Simulation summary

## Au3Pd (C2/m)
DFT (PBE) results
lattice parameter a: 9.565 Å
b: 2.966 Å
lattice constant c: 9.907 Å
calculated density: 16.80 g/cm³
mean NN distance: 2.863 Å
interaxial angle β in the conventional cell: 101.1 degrees

## CdAl2GeO6 (R3), +2.25% shear strain between [1-100] and [11-20]
HSE06@PBE results
calculated band gap E_g: 4.18 eV

## B2AlN3 (R3)
HSE03 results
calculated minimum direct band gap: 6.301 eV

## alpha-CdSO4
PW91 results
remark: doubtful: it includes the strain energy of another functional's geometry
formation enthalpy: -1.41 eV per atom
measured: formation enthalpy -933.2 kJ/mol (powder, standard thermochemical table)